Computed values

Crystal & Space group & System & Functional & Result & measured \\
\hline
HgMoO$_{4}$ & P2/c, no. 13 & - & AM05 & hole effective mass (harmonic mean over directions) 1.056 m_0 & - \\
C18H19F2FeN6O3S2 & Cc & - & DFT-LDA & largest on-site spin moment 3.902 μB & - \\
CuGd$_{2}$O$_{4}$ & I4/mmm, no. 139 & - & r2SCAN meta-GGA & calculated band gap E$_{g}$ 0.00 eV & band gap 1.41 eV (powder, diffuse reflectance) \\
HgIr$_{7}$ & Fm-3m, no. 225 & (111)-plane biaxial strain: -1.5% & r2SCAN meta-GGA & unit cell dimension a 7.770 Å; density ρ 21.91 g/cm3; mean distance to the closest neighbouring atom 2.723 Å; shortest Hg–X distance (X in the first shell) 2.723 Å; longest Hg–X distance (X = first-shell neighbor) 2.770 Å; perpendicular strain ε$_{⊥}$ along the (111) normal 1.051 % & - \\
Au$_{2}$CTi$_{2}$ & R-3m, no. 166 & - & vdW-DF3-opt2 & calculated band gap E$_{g}$ 0.00 eV & - \\
PuBr3-type Br$_{3}$Nd & - & - & rev-vdW-DF2 & average volume per atom 29.5 Å³/atom & - \\
Al$_{2}$CdMn & I4/mmm, no. 139 & - & DFT-LDA & average volume per atom 14.6 Å³/atom & - \\
Ba$_{3}$Nb$_{2}$O$_{9}$Sr & P-3m1, no. 164 & - & HSE06+BSE & binding energy E$_{bind}$ of the lowest momentum-direct exciton 0.735 eV; optical gap (lowest bright exciton) 3.961 eV; BSE refractive index at 589 nm 2.202 & - \\
Ag$_{5}$AlPd$_{3}$ & Imm2, no. 44 & +2.4% (010) biaxial strain, out-of-plane dimension fixed & optB88-vdW & density of states within about 0.2 eV of the Fermi energy 0.288 states/eV per atom & - \\
Co$_{2}$Ir$_{12}$Ni & I4/m, no. 87 & - & vdW-DF-cx & magnetic moment per atom 0.15 Bohr magnetons per atom & - \\
Cu$_{2}$MgPd$_{3}$ & P-3m1, no. 164 & (10-10)-plane biaxial strain: +1.5% & DFT-LDA & density of states within about 0.2 eV of the Fermi energy 0.213 states/eV per atom; elastic strain energy 4.286 meV/atom; avg. in-plane stress (+ = tension) 3.546 GPa & - \\
CrB-type BNb & - & +3% (010) biaxial strain, out-of-plane dimension fixed & rev-vdW-DF2 & density of states within about 0.2 eV of the Fermi energy 0.249 states/eV per atom; average electron speed at the Fermi level 5.371 10⁵ m/s & - \\
CsF$_{6}$HgLi & P-31c, no. 163 & - & PET-MAD-S 1.6 (machine-learned potential) & average volume per atom 18.6 Å³/atom & - \\
Hg$_{2}$Mg$_{4}$S$_{2}$SeTe$_{3}$ & Cm, no. 8 & - & PET-OMat-S+D3(BJ) (machine-learned potential) & average volume per atom 28.8 Å³/atom & - \\
CdIn$_{2}$Te$_{2}$ & P2$_{1}$/m, no. 11 & - & r2SCAN meta-GGA & formation energy from the elements -0.26 eV per atom & - \\
IrB & Cmcm & +3% biaxial strain in the (010) plane, other dimensions held & HSE06 hybrid DFT & calculated band gap E$_{g}$ 0.00 eV & - \\